Calculated properties

hexagonal CuKPtS3 (P63/mcm) by DFT-r2SCAN -> E_form -0.70 eV/atom
CuAu (Cmmm) by DFT-r2SCAN -> E_form -0.06 eV/atom [experimental value: CuAu (P4/mmm): formation enthalpy = -18 kJ/mol (320 K)]
alpha-BW by revTPSS -> E_form -0.45 eV/atom [experimental value: formation enthalpy = -63 kJ/mol (α, tetragonal Bg α-MoB-type, 298 K)]
PbMg4O5 (I4/m) by DFT-HSE06 -> E_form -2.15 eV/atom
monoclinic AlNi10V3 (C2/m) by DFT-r2SCAN -> E_form -0.26 eV/atom
trigonal CdMnO6Te (P312) by r2SCAN+U -> E_form -1.53 eV/atom
NiAs-type BaO by r2SCAN+rVV10 -> E_form -2.82 eV/atom [experimental value: BaO (cubic, Fm-3m): formation enthalpy = -2.84 eV/atom (298 K)]
orthorhombic FHOZn (Cmc21) by DFT-r2SCAN -> E_form -1.78 eV/atom
orthorhombic B5InMo5 (Cmcm) by DFT-r2SCAN -> E_form -0.43 eV/atom
TaRhTe2 (Pmna) by rev-vdW-DF2 -> E_form -0.35 eV/atom
tetragonal Be4Pd3Pt2 (I4/mmm) by DFT-r2SCAN -> E_form -0.61 eV/atom
monoclinic In2Se3 (Cm) by r2SCAN+rVV10 -> E_form -0.67 eV/atom [experimental value: In2Se3 (SOL-A): formation enthalpy = -78 kcal/mol, or -0.676 eV/atom (298 K)]
Fe8TiO14 (R3) by r2SCAN+U -> E_form -1.88 eV/atom
tetragonal Na5S15SbSm6Sr5 (I-4m2) by r2SCAN+rVV10 -> E_form -2.14 eV/atom
orthorhombic AlBe8O14Pb2Ta (Pmc21) by DFT-r2SCAN -> E_form -2.75 eV/atom
orthorhombic Ga3PtRu2 (Cmmm) by DFT-r2SCAN -> E_form -0.50 eV/atom
GaSbO3 (R-3) by DFT-r2SCAN -> E_form -1.73 eV/atom
triclinic MoO6W (P-1) by r2SCAN+U+rVV10 -> E_form -2.04 eV/atom
orthorhombic AsCuRb2 (Cmcm) by DFT-r2SCAN -> E_form -0.41 eV/atom
tetragonal Cu2GaO4 (I41/amd) by DFT-r2SCAN -> E_form -1.14 eV/atom
cubic Bi2O3 (I213) by DFT-HSE06 -> E_form -1.02 eV/atom [experimental value: Bi2O3 (P21/c): formation enthalpy = -573.9 kJ/mol]
Ti2GeF12 (R-3), no spin by r2SCAN+U+rVV10 -> E_form -3.24 eV/atom
Zr5AsP3 (Cm) by DFT-r2SCAN -> E_form -1.28 eV/atom
La3Ni8P8 (P4/mmm) by DFT-r2SCAN -> E_form -0.90 eV/atom
BaRh2Sb2 (P4/nmm) by r2SCAN+rVV10 -> E_form -0.79 eV/atom
cubic Mg6O8Ti (Fm-3m) by DFT-r2SCAN -> E_form -3.03 eV/atom
tetragonal LiO6TaTe (P42nm) by DFT-r2SCAN -> E_form -2.10 eV/atom
tetragonal InLiO2 by DFT-HSE06 -> E_form -1.77 eV/atom
tetragonal InNaP4Si2 (I-4) by DFT-HSE06 -> E_form -0.24 eV/atom
Cs4Rb2MgV2PoO8 (P-3m1) by DFT-r2SCAN -> E_form -2.28 eV/atom
orthorhombic Bi2Se3 (Pnma) by optB88-vdW -> E_form -0.37 eV/atom [experimental value: Bi2Se3 (R-3m): formation enthalpy = -140.2 kJ/mol, or -0.2906 eV/atom]
tetragonal AlBCuN4P (I-4) by DFT-r2SCAN -> E_form -0.78 eV/atom